Computed values

Task: estimate the DFT-r2SCAN result for Y4Ru2Te3 (C2/m).
Answer: average volume per atom 26.8 Å³ per atom

Task: estimate the DFT-r2SCAN result for Heusler LiIrGa₂.
Answer: Fermi velocity (RMS average) 9.19 10⁵ m/s

Task: estimate the DFT-r2SCAN result for sulvanite-type copper vanadium telluride.
Answer: electronic dielectric constant 10.11, minimum optical phonon frequency at q = 0 64 cm⁻¹ and max. Gamma-point phonon frequency (incl. LO/TO splitting) 294 cm⁻¹

As measured, YAl3(BO3)4 (R32) has a volume of 9.03 Å³/atom (diffraction).
Task: estimate the DFT-r2SCAN result for YAB (YAl3(BO3)4) (R32).
Answer: average volume per atom 9.0 Å³ per atom

Q: What does r2SCAN+rVV10 give for tetragonal RhNbO₄ (rhodium niobium oxide) (I4₁md)?
A: The formation energy from the elements is -2.11 eV/atom.

Q: What does rev-vdW-DF2 give for MgI2·2H2O (C2/m)?
A: The net magnetic moment μ is 0.00 μB/atom.

Q: What does r2SCAN+rVV10 give for monoclinic ordered Cs₀.₅Na₀.₅SbS₂ (P2/c)?
A: The modulus of rigidity is 8.6 GPa and the tensile modulus is 22.6 GPa.

Task: estimate the DD-r2SCANH with spin-orbit coupling result for rhombohedral LaCd₂SbO₆ (R3).
Answer: calculated electronic band gap 4.40 eV

Q: What does r2SCAN+rVV10 give for In2Te3Se2 (Cmc21)?
A: The formation energy from the elements is -0.41 eV/atom.

Task: estimate the r2SCAN+rVV10 result for tetragonal NaAlSnSe₄ (sodium aluminum tin selenide) (I4̄) (without spin polarization).
Answer: calculated electronic band gap 0.95 eV

Q: What does rev-vdW-DF2 give for tetragonal RbNaBaH₄ (rubidium sodium barium hydride) (I4mm)?
A: The formation energy from the elements is -0.39 eV/atom.

Task: estimate the DFT-r2SCAN result for tetragonal ZrGeSb (P4/nmm).
Answer: minimum eigenvalue of the electron-phonon resistivity tensor ρ_e-ph at 300 K 16.93 μΩ·cm, electrical resistivity anisotropy ratio (max/min) 4.43, r2SCAN electron-phonon resistivity at 77 K in the Ziman approximation 3.39 μΩ·cm, r2SCAN phonon-limited TCR at 300 K 0.36 % per K, Drude momentum relaxation time at T = 300 K calculated with r²SCAN 10.8 fs and intraband plasma energy at the r2SCAN level 4.45 eV

Q: What does DFT-r2SCAN give for TlNbO3 (Fd-3m)?
A: The electronic dielectric constant is 7.02, the lowest optic-mode frequency ω_opt,min is -104 cm⁻¹ and the max. Gamma-point phonon frequency (incl. LO/TO splitting) is 833 cm⁻¹.

Q: What does r2SCAN+rVV10 give for hexagonal NaBeAs (sodium beryllium arsenide) (P6₃/mmc)?
A: The electron density-of-states effective mass is 2.232 m_e, the electron effective mass in the lightest direction is 0.551 m_e, the heaviest principal electron mass is 0.555 m_e, the CB to CB+1 separation ΔE at the CBM k-point is 0.95 eV, the valence-band DOS effective mass is 1.397 m_e and the hole effective mass in the lightest direction is 0.347 m_e.

Q: What does DFT-r2SCAN give for tetragonal La₃Nb₂N₆ (lanthanum niobium nitride) (I4/mmm)?
A: The room-temperature resistivity is 56.9 μΩ·cm.

Q: What does r2SCAN+rVV10 give for rhombohedral manganese(III) chloride (R3̄c)?
A: The calculated electronic band gap is 0.00 eV.

In the lab, SrClF (P4/nmm) shows an electronic permittivity of 2.645 (along c).
Q: What does DFT-r2SCAN give for orthorhombic strontium fluorochloride (Pnma)?
A: The electronic dielectric constant is 2.78, the lowest optic-mode frequency ω_opt,min is 74 cm⁻¹ and the maximum phonon frequency ω_max is 340 cm⁻¹.

Task: estimate the G0W0 with spin-orbit coupling result for CaZn2P2 (P-3m1).
Answer: calculated electronic band gap 1.74 eV

Q: What does DFT-r2SCAN give for orthorhombic Er₇Ni₂Te₂ (erbium nickel telluride) (Imm2)?
A: The formation energy from the elements is -0.75 eV/atom.

Experimentally, Na2S2O6 (phase not stated) has a formation enthalpy of -399.9 kcal/mol (298 K).
Q: What does DFT-r2SCAN give for Na2S2O6 (P321)?
A: The formation energy from the elements is -1.72 eV/atom.

Q: What does DFT-r2SCAN give for hexagonal ordered W₀.₅Mo₀.₅Se₂ (P6̄m2)?
A: The VB1–VB2 splitting at the VBM is 0.23 eV, the minimum interband spacing to the next-higher band over near-edge electron states is 0.33 eV, the minimum VB1–VB2 splitting over states near the VBM is 0.19 eV and the heavier-carrier mean m* is 0.83 m_e.

Task: estimate the DFT-r2SCAN result for hexagonal LaAlSi (lanthanum aluminum silicide) (P6̄m2).
Answer: average volume per atom 23.1 Å³ per atom

Q: What does DFT-r2SCAN give for tetragonal Ti-Pd compound TiPd₃ (I4/mmm)?
A: The r2SCAN electron-phonon resistivity at 300 K in the lowest-resistivity direction is 11.94 μΩ·cm, the resistivity anisotropy ρ_max/ρ_min (r2SCAN) is 1.33, the r2SCAN electron-phonon resistivity at 77 K in the Ziman approximation is 2.19 μΩ·cm, the r2SCAN phonon-limited TCR at 300 K is 0.362 % per K, the Drude momentum relaxation time at T = 300 K calculated with r²SCAN is 21.4 fs and the intraband plasma energy at the r2SCAN level is 4.00 eV.

Q: What does isotropic Eliashberg theory in PBEsol give for tetragonal Yb-Ir-In compound YbIrIn₅ (P4/mmm)?
A: The T_c (isotropic Migdal–Eliashberg) is 0.0 K.